Simulation summary

* Cd$_3$HgSe$_3$Te (space group P3m1): Stillinger-Weber (force field) atomic volume 29.1 Å^3/atom
* HfGeZr$_2$O$_8$ (space group I$\bar{4}$2m): MACE-MPA-0 (machine-learned potential) enthalpy of formation -3.15 eV per atom
* half-Heusler LuPtBi (space group F-43m): RPBE (remark: without LO-TO splitting) highest phonon wavenumber at q = 0 (without LO–TO splitting) 116 cm-1
* Mo$_2$S$_2$SeTe (space group P3m1), under biaxial strain of -3% in the (0001) plane: rev-vdW-DF2 atomic volume 19.4 Å^3/atom
* PbF$_2$ (space group Fm$\bar{3}$m), applied [110]–[001] shear of +1.5%: GW (G₀W₀@PBE) theoretical bandgap 6.17 eV; vs lab value: unstrained PbF2 (cubic, Fm-3m): band gap 5.0 eV
* Zr$_3$CN$_2$ (space group P$\bar{3}$m1), under biaxial strain of -0.75% in the (11$\bar{2}$0) plane: DFT (PBEsol) theoretical bandgap 0.00 eV
* TaNbO5 (space group Pm), +2% uniaxial strain along [001], other dimensions held: DFT-LDA first-shell O bond distance (max.) 2.274 Å
* Cs$_2$LiBiCl$_6$ (space group P4/mmm): PET-OMat-S (machine-learned potential) atomic volume 33.5 Å^3/atom
* CuO, 2D sheet, in the SnO lattice: MS2 vacuum work function 4.53 eV
* delta-AuSn (space group P6$_3$/mmc), under biaxial strain of -3% in the (11$\bar{2}$0) plane: DFT (PBEsol) (remark: without LO-TO splitting) highest phonon wavenumber at q = 0 (without LO–TO splitting) 194 cm-1
* Nb (space group Im-3m): GFN1-xTB (tight binding) K$_0$ 100 GPa; vs lab value: bulk modulus 170 GPa
* SnSi$_7$ (space group P$\bar{4}$3m), under biaxial strain of +1% in the (001) plane, other dimensions fixed: PET-OMAD-S (machine-learned potential) softest optical mode frequency at q = 0 (negative if unstable) 87.19 cm-1
* PbSnAs$_2$ (space group R3m): PBE+D3(BJ) enthalpy of formation 0.09 eV per atom
* MgFeCr$_4$O$_8$ (space group Imm2), +1.5% strain along [100], no Poisson relaxation: DFT (PBE) largest on-site spin moment 3.442 Bohr magnetons, energy difference ΔE with respect to the unstrained lattice 1.870 meV atom⁻¹, uniaxial stress (+ tensile, − compressive) 4.229 GPa
* MnFeNi (space group Cm), under uniaxial strain of +1.5% in the [010] direction: DFT (PBE) cell parameter a 4.314 Å, cell parameter along the b axis 2.539 Å, unit-cell edge length c 6.086 Å, D$_{calc}$ 8.444 g/cm³, average nearest-neighbour interatomic distance 2.454 Å, minimum first-shell coordination distance d$_{min}$ of Fe 2.435 Å
* TiSeTe (space group P$\bar{6}$m2), in the MoSeTe lattice: DFT-LDA N(E) within ~0.2 eV of E$_F$ 0.708 states/eV per atom